Computed values

calcite-type CrBO₃ / r2SCAN+U+rVV10 / atomic volume: 8.6 Å^3/atom [experimental value: volume 8.59 Å³/atom (diffraction)]
Tc₃B₄C in P6̄m2, #187 / r2SCAN / atomic volume: 9.2 Å^3/atom